Calculated properties

Compound; Space group; Case; experiment; Theory; Remark; Result
LuScMn4O8; C2/m; -; -; HSEsol; not the ground state; total magnetic moment per atom 1.3 μ_B/atom
WMoSe6; Amm2; -; -; vdW-DF-cx; -; ΔHf 0.0 eV per atom
zincblende AlAs; -; -; volume 22.67 Å³/atom (diffraction); GFN1-xTB (tight binding); -; cell volume per atom 22 A^3/atom
La4Zr3O12; R-3; -1% biaxial strain in the (0001) plane; -; PBEsol; -; lattice strain perpendicular to the (0001) planes 1.067 %